{"formula": "Ga5AlN6", "sg": "Cm", "case": "under biaxial strain of -3% in the (001) plane", "xc": "PET-OMAD-S+D3(BJ) (machine-learned potential)", "average volume per atom [Å³ per atom]": 11}
{"formula": "NaMgFeF6", "sg": "P-31c", "xc": "PBE+U", "heat of formation [eV atom⁻¹]": -3.1}
{"formula": "TiSe2", "case": "sheet", "xc": "LDA", "DOS within ~0.2 eV of EF [states/eV per atom]": 0.318}
{"formula": "CoNiAl2", "sg": "P2/m", "case": "-1.5% biaxial strain in the (010) plane", "xc": "GGA-PBEsol", "total magnetic moment per atom [μ_B/atom]": 0.1}
{"formula": "Cd3PAs", "sg": "Pmm2", "xc": "GGA-PBE", "remark": "doubtful: it includes the strain energy of another functional's geometry", "heat of formation [eV atom⁻¹]": 0.0}
{"formula": "La3YAl4O12", "sg": "Im-3m", "case": "at 12 gigapascals", "xc": "PET-OMat-S (machine-learned potential)", "frequency of the lowest Γ-point optical mode (negative values denote imaginary frequencies) [cm-1]": -113.8}
{"formula": "RbAgCuBr4", "sg": "P4/nmm", "xc": "MACE-MPA-0 (machine-learned potential)", "VRH shear modulus G [GPa]": 9.57, "VRH Young's modulus [GPa]": 24.09, "highest zone-center phonon frequency of the computed cell [cm-1]": 204.5, "E − E(I-4m2 ordering) [meV/atom]": 30.01, "Poisson's ratio (Hill)": 0.258, "longitudinal sound speed in the polycrystalline material [km s⁻¹]": 2.781}
{"formula": "ordered TiSi0.5Ge0.5", "sg": "C2/m", "case": "under biaxial strain of -1.2% in the (001) plane", "xc": "GGA-PBE", "remark": "without LO-TO splitting", "highest Γ-point phonon frequency [cm-1]": 362}
{"formula": "SnSi2O6", "sg": "C222", "xc": "SevenNet-0 (machine-learned potential)", "average volume per atom [Å³ per atom]": 17}
{"formula": "GeSc2Se2Te2", "case": "sheet", "xc": "GGA-PBEsol", "remark": "doubtful", "work function [eV]": 4.6}
{"formula": "ordered Cd0.5Hg0.5S", "sg": "P3m1", "xc": "PET-OMat-S (machine-learned potential)", "VRH shear modulus G [GPa]": 16.41, "VRH Young's modulus [GPa]": 44.48, "elastic stiffness coefficient c11 [GPa]": 74.09, "elastic stiffness coefficient c12 [GPa]": 43.38, "elastic stiffness coefficient c13 [GPa]": 35.49, "elastic stiffness coefficient c33 [GPa]": 85.22}
{"formula": "hexagonal GaP", "xc": "PET-OMat-S (machine-learned potential)", "VRH shear modulus G [GPa]": 47.32, "VRH Young's modulus [GPa]": 117.8, "elastic stiffness coefficient c11 [GPa]": 144.8, "elastic stiffness coefficient c12 [GPa]": 52.26, "elastic stiffness coefficient c13 [GPa]": 30.85, "elastic stiffness coefficient c33 [GPa]": 174.4, "experiment": "GaP (F-43m): shear modulus = 56.5 GPa, Young's modulus = 140 GPa"}
{"formula": "Y4InN5", "sg": "R-3m", "xc": "PET-OMat-S (machine-learned potential)", "VRH shear modulus G [GPa]": 96.79, "VRH Young's modulus [GPa]": 240.0, "elastic stiffness coefficient c11 [GPa]": 301.5, "elastic stiffness coefficient c12 [GPa]": 90.15, "elastic stiffness coefficient c13 [GPa]": 76.05, "elastic stiffness coefficient c33 [GPa]": 297.5}
{"formula": "ordered Ge1.5Sn1.5N4", "sg": "Imm2", "xc": "PET-MAD-S 1.6 (machine-learned potential)", "frequency of the lowest Γ-point optical mode (negative values denote imaginary frequencies) [cm-1]": 113.3}
{"formula": "Ag2GeO2", "sg": "C2/c", "case": "+3% uniaxial deformation along [001]", "xc": "GGA-PBEsol", "longest O bond length in the first coordination shell [Å]": 2.251, "⟨ε⊥⟩ [%]": -0.497}
{"formula": "MnNi3", "sg": "P4/mmm", "case": "-1.6% uniaxial strain along [001]", "xc": "PET-OMat-S (machine-learned potential)", "strain energy [meV/atom]": 1.288, "uniaxial stress (tension positive) [GPa]": -2.345}
{"formula": "2H-ZnS", "case": "-2.4% uniaxial deformation along [11-20]", "xc": "PET-OMAD-S (machine-learned potential)", "average volume per atom [Å³ per atom]": 19, "experiment": "unstrained ZnS (P63mc): volume = 19.81 Å³/atom (diffraction)"}
{"formula": "CsCu2Br3", "sg": "Cmcm", "case": "under biaxial strain of -2.4% in the (001) plane", "xc": "PBE0+D4", "computed minimum direct band gap [eV]": 4.069, "experiment": "unstrained CsCu2Br3 (Cmcm): optical gap = 3.89 eV (powder, photoluminescence excitation peak at room temperature)"}
{"formula": "cubic perovskite CsSrF3", "xc": "r²SCAN", "computed minimum direct band gap [eV]": 7.133}
{"formula": "Ga6P2As3Sb", "sg": "Cm", "xc": "r²SCAN", "average volume per atom [Å³ per atom]": 23}
{"formula": "delta-WN", "case": "under biaxial strain of +3% in the (0001) plane", "xc": "LDA", "remark": "doubtful: the k-mesh, or the interpolation on it, may be too coarse", "DOS within ~0.2 eV of EF [states/eV per atom]": 0.504}
{"formula": "CoNi4Si10", "sg": "R-3m", "xc": "WC", "remark": "doubtful: it includes the strain energy of another functional's geometry", "heat of formation [eV atom⁻¹]": -0.5}
{"formula": "BeHg3Zn2Te6", "sg": "Cm", "xc": "HSE06@PBE", "computed minimum direct band gap [eV]": 0.876}
{"formula": "W2Mo5N7", "sg": "P-6m2", "case": "-2.25% biaxial strain in the (0001) plane", "xc": "GGA-PBE", "strain along the (0001) plane normal [%]": 1.524}
{"formula": "Sc2PBr", "sg": "P4/mmm", "case": "at 12 gigapascals", "xc": "GGA-PBE", "DOS within ~0.2 eV of EF [states/eV per atom]": 1.106, "average Fermi velocity [10⁵ m/s]": 2.876}
{"formula": "Pb2HfSnO6", "sg": "Pmm2", "xc": "TPSS", "remark": "doubtful: it includes the strain energy of another functional's geometry", "heat of formation [eV atom⁻¹]": -2.0}
{"formula": "SiGe5", "sg": "P2_1", "xc": "GFN1-xTB (tight binding)", "θD from the mean sound velocity [K]": 328.5}
{"formula": "CuAgCl2", "sg": "P4/mmm", "xc": "PET-MAD-S 1.6 (machine-learned potential)", "frequency of the lowest Γ-point optical mode (negative values denote imaginary frequencies) [cm-1]": -105.9}
{"formula": "trigonal Te", "sg": "P3_121", "xc": "PBE+D3(BJ)", "unit cell dimension a [Å]": 4.320, "cell parameter along the c axis [Å]": 5.966, "calculated density [g/cm^3]": 6.594, "average nearest-neighbor distance [Å]": 2.914, "minimum distance from Te to any other atom [Å]": 2.914, "experiment": "a = 4.45, c = 5.88 Å (A8), density = 6.24 g/cm³ (hexagonal-rhombohedral, 293 K)"}
{"formula": "LaGdO2Te", "sg": "P3m1", "xc": "GGA-PBE", "maximum atom-resolved spin moment [μ_B]": 6.761}
{"formula": "WHfO4", "sg": "Cmmm", "case": "at 8 GPa", "xc": "WC", "DOS within ~0.2 eV of EF [states/eV per atom]": 0.668}
{"formula": "Ba2AlTaO6", "sg": "P4/mmm", "xc": "GGA-PBE", "remark": "doubtful", "harmonic average of the effective mass of holes over crystal directions [m_0]": 1.426}